formula, symmetry, functional, result, lab value
3R-NbS₂, -, r²SCAN+rVV10, maximum local magnetic moment 0.43 μ_B; magnetization 0.00 T; energy advantage of parallel spin alignment over the best alternative arrangement -9 meV per magnetic atom, -
FeNi₂, "I4/mmm, no. 139", r²SCAN, maximum local magnetic moment 2.97 μ_B; magnetization 1.50 T; magnitude of the spin polarisation of the Fermi-level density of states 55 %; energy advantage of parallel spin alignment over the best alternative arrangement 51 meV per magnetic atom, "FeNi2 (alloy, Fm-3m): saturation moment per atom = 1.444 μB (2 K, SQUID)"